First-principles data

Calculations on monoclinic CaCu₂V₂O₈ [#14] with r2SCANh yield a cell volume per atom of 12.9 Å³/atom.
Calculations on La4PtSi5O18 [P1] with r2SCAN yield a cell volume per atom of 14.1 Å³/atom.
With r2SCAN, we obtain for LiPdGa2 [Fm-3m] a cell volume per atom of 14.2 Å³/atom. Experimentally, it has a volume of 13.87 Å³/atom (diffraction).
With r2SCAN, we obtain for rock-salt YSe [Fm-3m] a cell volume per atom of 23.9 Å³/atom. Experimentally, it has a volume of 23.19 Å³/atom (diffraction).